B5 P1 Sm1 [P4mm, No. 99]; r²SCAN; magnetic moment per atom 0.82 Bohr magnetons per atom
Fe1 Ni1 [R-3m, No. 166], +0.5% biaxial strain in the (0001) plane; GGA-PBE; magnetic moment per atom 1.63 Bohr magnetons per atom [lab value: unstrained Fe0.5Ni0.5 (alloy, Fm-3m): saturation moment per atom = 1.65 μB (magnetisation)]
Mn2 Si2 Th1 [I4/mmm, No. 139]; LDA (remark: not the ground state); magnetic moment per atom 0.60 Bohr magnetons per atom
Cd1 Mn1 S3 Zn1 [Imm2, No. 44], -1.5% biaxial strain in the (001) plane; GGA-PBEsol; magnetic moment per atom 0.00 Bohr magnetons per atom
Mn1 Pb2 S3 [C2/m, No. 12], +1.6% biaxial strain in the (100) plane; GGA-PBEsol; magnetic moment per atom 0.00 Bohr magnetons per atom
VF2 [P42/mnm], +0.5% biaxial strain in the (001) plane; r²SCAN0; magnetic moment per atom 1.00 Bohr magnetons per atom
cubic Co3O4, -1.5% biaxial strain in the (111) plane; GGA-PBEsol (remark: not the ground state); magnetic moment per atom 0.43 Bohr magnetons per atom
Ag1 F10 V3 [Fdd2, No. 43]; r²SCAN; magnetic moment per atom 0.43 Bohr magnetons per atom
K4Co7Pb2 [R-3m]; GGA-PBE; magnetic moment per atom 0.00 Bohr magnetons per atom
Co1 Pt1 W6 [Pm-3, No. 200], on the lattice of W6PtAl; GGA-PBEsol; magnetic moment per atom 0.23 Bohr magnetons per atom
LiMnO2 [P2/c], at 2 GPa; PBE0; magnetic moment per atom 0.00 Bohr magnetons per atom
Co3Fe2 [C2/m]; LDA (VWN); magnetic moment per atom 1.82 Bohr magnetons per atom